DFT results

1. La2AsN (Imma): PBEsol formation enthalpy -1.2 eV atom⁻¹
2. U2CoS5 (C2/c), (001) in-plane biaxial strain of +1.5%: HSE06 net magnetic moment μ 0.6 μ_B/atom
3. InGa3N2As2 (Cm), at 3 GPa: HSE06 theoretical energy band gap 0.0 eV
4. V2ReS3Se3 (Cm): r2SCAN+D3(BJ) mean bond length between the V site and its 6 nearest neighbours 2.392 Å
5. Sn (Fm-3m): r2SCAN (remark: doubtful: the k-mesh, or the interpolation on it, may be too coarse) relative energy E_rel (reference: I4/mmm structure) 22.12 meV atom⁻¹
6. CaAu4Ag2 (I4/mmm): PET-OMAD-S (machine-learned potential) lowest optical phonon frequency at Γ (imaginary shown as negative) 46.83 cm-1
7. Pb2BO3Br (P321): r2SCAN bulk modulus B_0 33 GPa
8. RhSn4 (P3_121), ε_biax = +2% in the (11-20) plane, all other strains zero: r2SCAN mean nearest-neighbor separation 2.792 Å, smallest first-neighbour distance of tin 2.752 Å, largest Sn–ligand distance in the first coordination shell 3.441 Å
9. Sr3B2O6 (R-3c): r2SCAN bulk modulus B_0 83 GPa
10. CoRu (R-3m), at 9 gigapascals: PBEsol average volume per atom 11 Å3/atom
11. PdTe2 (P-3m1), +1.5% shear strain between [0001] and [1-100]: r2SCAN mean nearest-neighbor separation 2.712 Å, smallest first-neighbour distance of tellurium 2.712 Å, largest Te–ligand distance in the first coordination shell 2.723 Å
12. KYbSe2 (P6_3/mmc): ωB97X (remark: 4f levels left out) theoretical min. direct gap 8.033 eV
13. Ge7Si2C (R3m): r2SCAN average volume per atom 20 Å3/atom
14. Ru2Rh2Co (R3m): PBEsol net magnetic moment μ 0.4 μ_B/atom
15. hexagonal Gd2O3 (P-3m1): PBEsol average volume per atom 14 Å3/atom [measured: Gd2O3 (Ia-3): volume 15.80 Å³/atom (293 K, diffraction)]
16. PbMn2F6 (P-31m), opposite spins on successive (11-20) layers: PBEsol0 theoretical energy band gap 5.3 eV
17. C2ClNO (P-1), at 1 GPa: HSE06+D3 lattice constant a 3.926 Å, lattice parameter b 6.636 Å, lattice parameter c 6.687 Å, crystal density 1.779 g/cm³, mean nearest-neighbor separation 1.279 Å, smallest first-neighbour distance of carbon 1.152 Å
18. La6AgAuO12 (C2/m), ε_biax = -4.5% in the (001) plane, all other strains zero: PBEsol theoretical min. direct gap 1.496 eV
19. In3AlAs2Sb2 (P-4m2): MACE-MPA-0 (machine-learned potential) formation enthalpy -0.2 eV atom⁻¹
20. Ca2InSbO6 (R3): SevenNet-0+D3(BJ) (machine-learned potential) single-crystal elastic constant C44 60.80 GPa, polycrystalline Poisson's ratio ν (Hill average) 0.305, polycrystalline longitudinal sound velocity 6.333 km s⁻¹, transverse acoustic velocity v_T in polycrystalline form 3.356 km s⁻¹, elastic-constant Debye temperature T_D 475.4 K
21. Co2B (I4/mcm), ε_biax = +2.4% in the (001) plane, all other strains zero: HSE06 net magnetic moment μ 1.1 μ_B/atom [measured: unstrained Co2B (Al2Cu type, I4/mcm): saturation moment per atom 0.507 μB (bulk magnetic measurements)]
22. Mg2AuInS4 (I-42m): PBE0-1/3 theoretical energy band gap 3.4 eV
23. VIrGe (P-42m), on the lattice of TaIrGe: PET-OMat-S (machine-learned potential) arithmetic mean of the Voigt and Reuss shear moduli 47.65 GPa, aggregate Young's modulus Y (VRH) 124.0 GPa, single-crystal elastic constant C11 164.2 GPa, single-crystal elastic constant C12 75.65 GPa, single-crystal elastic constant C13 77.12 GPa, single-crystal elastic constant C33 149.3 GPa
24. PtZn7Ni (Fmm2): HSE06 average volume per atom 14 Å3/atom
25. PbZrO3 (R-3), uniaxial strain ∥ [0001]: +0.5%: PBEsol (remark: doubtful: it relaxed to a cell whose proportions differ from the given one's by over 8%) theoretical min. direct gap 3.261 eV
26. SmPd3B (Pm-3m): PBEsol net magnetic moment μ 1.1 μ_B/atom
27. Pt2AgCu3 (P4/mmm): PBEsol (remark: without LO-TO splitting) highest-frequency Γ mode without LO–TO splitting 234 cm-1
28. AuCu3-type PuAl3, (001) in-plane biaxial strain of +4.5%: PBEsol crystal density 6.834 g/cm³, mean nearest-neighbor separation 3.001 Å, smallest first-neighbour distance of aluminum 3.001 Å, largest Al–ligand distance in the first coordination shell 3.109 Å, strain perpendicular to the (001) plane -2.917 % [measured: unstrained PuAl3 (cubic, Pm-3m): density 6.862 g/cm³ (form stable above 1483 K, X-ray density)]
29. V2CrGaO6 (R3): PET-OMat-S (machine-learned potential) lowest optical phonon frequency at Γ (imaginary shown as negative) 173.3 cm-1
30. CaSnBi2O8 (Imm2): r2SCAN0 theoretical energy band gap 1.3 eV
31. YPd5Te (P4/mmm): MACE-MPA-0 (machine-learned potential) bulk modulus B_0 115 GPa
32. Mg3ZnPb2S4Se2 (P1), lattice parameters set to Mg3ZnCd2S4Se2 values: AM05 m_e* 0.77 m_0